crystal	symmetry	system	theory	result	experiment
NiLaO6Br	P312	lattice parameters set to LaNiO6I values	r2SCAN	shear modulus (VRH average) 48.86 GPa; polycrystalline Young's modulus (Hill) 127.0 GPa; elastic stiffness coefficient c11 193.9 GPa; elastic stiffness coefficient c12 83.77 GPa; elastic stiffness coefficient c13 60.79 GPa; elastic stiffness coefficient c33 159.5 GPa	-
Na9AsTe3	Pm-3m	-	PBEsol	shear modulus (VRH average) 13.13 GPa; polycrystalline Young's modulus (Hill) 32.66 GPa; elastic stiffness coefficient c11 33.57 GPa; elastic stiffness coefficient c12 15.09 GPa; elastic stiffness coefficient c44 16.61 GPa	-
Al7In2	P-31m	-	SevenNet-0 (machine-learned potential)	shear modulus (VRH average) 2.70 GPa; polycrystalline Young's modulus (Hill) 7.96 GPa; elastic stiffness coefficient c11 54.67 GPa; elastic stiffness coefficient c12 49.82 GPa; elastic stiffness coefficient c13 54.36 GPa; elastic stiffness coefficient c33 65.84 GPa	-
In2Ga2BAs5	R3m	-	MACE-MPA-0 (machine-learned potential)	shear modulus (VRH average) 23.72 GPa; polycrystalline Young's modulus (Hill) 62.98 GPa; elastic stiffness coefficient c11 97.88 GPa; elastic stiffness coefficient c12 46.93 GPa; elastic stiffness coefficient c13 35.71 GPa; elastic stiffness coefficient c33 116.0 GPa	-
Al6Cu3Ru	P3m1	-	SevenNet-0 (machine-learned potential)	shear modulus (VRH average) 25.16 GPa; polycrystalline Young's modulus (Hill) 70.16 GPa; elastic stiffness coefficient c11 139.9 GPa; elastic stiffness coefficient c12 97.99 GPa; elastic stiffness coefficient c13 85.56 GPa; elastic stiffness coefficient c33 183.3 GPa	-
Co2Ni3Si10	Immm	-	MACE-MPA-0 (machine-learned potential)	shear modulus (VRH average) 61.83 GPa; polycrystalline Young's modulus (Hill) 166.7 GPa; ν (Hill average) 0.348; polycrystalline longitudinal elastic wave velocity vl 7.425 km s⁻¹; aggregate shear-wave velocity VS 3.584 km s⁻¹; θD from the mean sound velocity 507.2 K	-
Mn2Sb3	R-3c	-	PET-OMat-S (machine-learned potential)	shear modulus (VRH average) 26.75 GPa; polycrystalline Young's modulus (Hill) 68.29 GPa; elastic stiffness coefficient c11 66.96 GPa; elastic stiffness coefficient c12 36.75 GPa; elastic stiffness coefficient c13 42.65 GPa; elastic stiffness coefficient c33 85.71 GPa	-
Ta3Bi4LiO14	C2/c	-	MACE-MPA-0 (machine-learned potential)	shear modulus (VRH average) 57.37 GPa; polycrystalline Young's modulus (Hill) 145.2 GPa; ν (Hill average) 0.265; polycrystalline longitudinal elastic wave velocity vl 4.546 km s⁻¹; aggregate shear-wave velocity VS 2.569 km s⁻¹; θD from the mean sound velocity 353.2 K	-
LiAg3C4N4S4	P1	-	PET-OMAD-S (machine-learned potential)	shear modulus (VRH average) 9.50 GPa; polycrystalline Young's modulus (Hill) 24.92 GPa; ν (Hill average) 0.311; polycrystalline longitudinal elastic wave velocity vl 3.223 km s⁻¹; aggregate shear-wave velocity VS 1.686 km s⁻¹; θD from the mean sound velocity 216.4 K	-
NaCl-type indium monophosphide	-	under 1 GPa	MACE-MPA-0 (machine-learned potential)	shear modulus (VRH average) 37.95 GPa; polycrystalline Young's modulus (Hill) 99.44 GPa; elastic stiffness coefficient c11 156.6 GPa; elastic stiffness coefficient c12 52.61 GPa; elastic stiffness coefficient c44 30.68 GPa; ν (Hill average) 0.310	InP (F-43m) at ambient pressure: shear modulus = 33 GPa, Young's modulus = 89 GPa, Poisson's ratio = 0.292 (isotropic average of measured elastic constants)
Ga3Co2RuSc3	P-62m	-	SevenNet-l3i5 (machine-learned potential)	shear modulus (VRH average) 22.48 GPa; polycrystalline Young's modulus (Hill) 63.80 GPa; elastic stiffness coefficient c11 178.8 GPa; elastic stiffness coefficient c12 147.8 GPa; elastic stiffness coefficient c13 100.3 GPa; elastic stiffness coefficient c33 150.9 GPa	-
ULi2Se3	C2/m	-	PBEsol	shear modulus (VRH average) 22.00 GPa; polycrystalline Young's modulus (Hill) 55.43 GPa; largest single-site spin moment (m_max) 1.864 μB; ν (Hill average) 0.260; polycrystalline longitudinal elastic wave velocity vl 3.280 km s⁻¹; aggregate shear-wave velocity VS 1.869 km s⁻¹	-